With PBEsol, we obtain for cubic Laves phase Ni2Ca an electron-phonon coupling parameter of 0.204 and an electron mean free path λ (300 K) of 6.315 nm.

Calculations on rutile-type silicon dioxide with PBEsol yield a G_H of 211.4 GPa, a Young's modulus E in the Hill approximation of 511.7 GPa, a Poisson's ratio (Voigt–Reuss–Hill average) of 0.210, a polycrystalline P-wave velocity of 11.67 km/s and a polycrystalline transverse sound velocity of 7.072 km/s. As measured, SiO2 (P42/mnm) has a shear modulus of 220 GPa (stishovite (rutile structure), 298 K, isotropic average), a Young's modulus of 536.2 GPa (stishovite), a Poisson's ratio of 0.217 (stishovite, 298 K, isotropic aggregate average from single-crystal elastic constants), a longitudinal speed of sound of 11.92 km/s (stishovite, 300 K) and a transverse speed of sound of 7.174 km/s (polycrystal, ultrasonic).

Calculations on ordered Al0.25Ga0.75P [P-43m, #215] with r2SCAN (remark: doubtful: it includes the strain energy of another functional's geometry) yield a mixing enthalpy with respect to F-43m GaP and F-43m AlP of 1.882 meV/atom.

With rSCAN, we obtain for PtAs2 [Pa-3] (remark: doubtful: it includes the strain energy of another functional's geometry) a formation enthalpy of -0.58 eV per atom. When it is measured, the formation enthalpy is -176 kJ/mol (give or take 0.051, at 298 K, from decomposition pressures by torsion effusion).

With PBEsol, we obtain for β-tin an electrical resistivity at 300 K of 9.8 μΩ cm. In experiments on Sn (I41/amd), the resistivity is 11.4 μΩ cm (293 K).

With r2SCAN, we obtain for MoWSi [R3m, #160] a density of states N(E) averaged over approximately E_F ± 0.2 eV of 0.959 states/eV per atom, a Fermi-surface average of v_F of 4.605 10⁵ m/s, a Drude plasma energy ħω_p averaged over directions of 6.752 eV, an ω_p (basal plane) of 6.614 eV, an intraband plasma frequency ω_p (E ∥ c) of 7.020 eV and a bulk resistivity × MFP, directional mean of 5.777 10⁻¹⁶ Ω m².

With PBE+D3, we obtain for zinc(II) oxide (ZnO) (P = 4 GPa) a cell volume per atom of 12.0 Å³ per atom. In experiments on ZnO (P63mc) at ambient pressure, the volume is 11.90 Å³/atom (293 K, diffraction).

Calculations on ZnGeN2 [R-3m] with PBEsol yield a m_h* (harmonic average over directions) of 0.619 m0, a G_H of 101.6 GPa, a Young's modulus E in the Hill approximation of 263.6 GPa, a second-order elastic constant C11 of 446.1 GPa and a second-order elastic constant C12 of 127.7 GPa.

With PBEsol, we obtain for AlB2-type scandium diboride [P6/mmm, #191] (P = 15 GPa) a second-order elastic constant C13 of 120.8 GPa, a second-order elastic constant C33 of 459.9 GPa, a second-order elastic constant C44 of 236.0 GPa, a Poisson's ratio (Voigt–Reuss–Hill average) of 0.149, a polycrystalline P-wave velocity of 11.94 km/s and a polycrystalline transverse sound velocity of 7.669 km/s.

With r2SCAN, we obtain for ZrVC2 [P-6m2, #187] (remark: without LO-TO splitting) a highest Γ-point phonon frequency of 755 cm-1.

Calculations on Mo2W [I4/mmm, #139] (cell parameters taken from TiMo2) with PBE yield a density of states N(E) averaged over approximately E_F ± 0.2 eV of 0.572 states/eV per atom and a Fermi-surface average of v_F of 7.033 10⁵ m/s.

With PBEsol, we obtain for AlGaInP3 [P3m1, #156] a formation enthalpy of -0.37 eV per atom.